DFT results

We ran r²SCAN on tetragonal Be2SiC2 (P-4m2, #115) and found that its V/N is 8 Å3/atom. When monoclinic BaAl2C2 (P2_1/m, #11) is calculated with HSE, the computed band gap is 1.2 eV. When tetragonal ZnBeAlPN4 (I-4, #82) is calculated with r²SCAN, the ΔHf is -1.1 eV per atom. We ran r²SCAN on half-Heusler TaIrGe and found that its shear modulus G is 85 GPa and its elastic modulus (E) is 227 GPa. When the (310) facet of cubic Cd3BeTe4 (P-43m, #215) is calculated with r2SCAN+rVV10 (remark: perhaps lowered by a distortion), the specific surface energy is 0.5 J m⁻². When rhombohedral GdCuO2 (R-3m, #166) is calculated with HSE, the ΔHf is -2.4 eV per atom. When CuInZrS3 (Pnma) is calculated with r²SCAN, the ΔHf is -1.1 eV per atom. We ran HSE on wurtzite boron nitride and found that its computed band gap is 6.5 eV. When BN (hexagonal, P63/mmc) is measured, the band gap is 6.4 eV (approximate). When monoclinic AcWO4Cl (P2_1/c, #14) (start: r²SCAN) is calculated with GW (G₀W₀@r2SCAN), the computed band gap is 6.3 eV. When the (210) surface of Ba2InSbO6 (Fm-3m) is calculated with r²SCAN, the specific surface energy is 1.3 J m⁻². When triclinic Ba3LaCu4OSe4F3 (P-1, #2) is calculated with r²SCAN, the shear modulus G is 26 GPa and the elastic modulus (E) is 68 GPa. When monoclinic ordered HfTe0.5S1.5 (C2/m, #12) is calculated with r2SCAN+rVV10, the shear modulus G is 21 GPa and the elastic modulus (E) is 50 GPa. We ran the study of a defect (r2SCAN+rVV10, against HSE06's band edges, with one trapped carrier's self-interaction removed) on phosphorus substituting for tellurium (P(Te)) in monoclinic Mg2CdBe2Te5 (P2_1, #4) and found that its formation energy of the defect with the Fermi level at mid-gap, under growth conditions that favour it is 0.36 eV. We ran r²SCAN on monoclinic ordered Ga0.5Al1.5O3 (Pc, #7) and found that its V/N is 9 Å3/atom. When LuIr4B4 (I41/acd) is calculated with r²SCAN, the magnetic moment is 0.0 Bohr magnetons per atom. We ran r2SCAN+D4 on tetragonal Ta3S (P4/nmm, #129) and found that its calculated density is 13.71 g/cm3, its energy relative to competing phases is 34 meV atom⁻¹ and its DOS at EF is 0.57 per eV per atom. When Rb10K9In(N3)20 (P1) is calculated with r2SCAN+rVV10, the shear modulus G is 12 GPa and the elastic modulus (E) is 30 GPa. We ran r2SCAN+rVV10 on the (331) facet of cubic PtTlBi (F-43m, #216) and found that its specific surface energy is 0.7 J m⁻². When triclinic Sm(SeO4)(OH) (P-1, #2) is calculated with HSE (remark: 4f levels left out), the computed minimum direct band gap is 5.53 eV and the computed Eg (with SOC) is 5.53 eV. We ran r²SCAN on hexagonal Sc2MoC2Cl (P6_3/mmc, #194) and found that its V/N is 14 Å3/atom. We ran r²SCAN on IrGa2 (Fm-3m) and found that its V/N is 17 Å3/atom. In the lab, IrGa2 (Cmcm) shows a volume of 15.32 Å³/atom (diffraction). When hydrogen in an interstitial position (H(i)) in tetragonal yttrium oxide fluoride is calculated with r2SCAN, against HSE06's band edges, the defect donor level below the conduction band edge is 3.07 eV, the energy separation between the deepest defect level and the nearest band edge is 3.07 eV, the acceptor ionization energy ΔEA from the valence band edge is 3.57 eV and the formation energy of H_i⁺ at the VBM is -1.26 eV. When the (110) surface of Cs7Zn12InSe16 (P1) is calculated with r2SCAN+rVV10, the specific surface energy is 0.4 J m⁻². When tetragonal NaAg2SbO4 (P4_122, #91) is calculated with HSE, the computed band gap is 1.5 eV.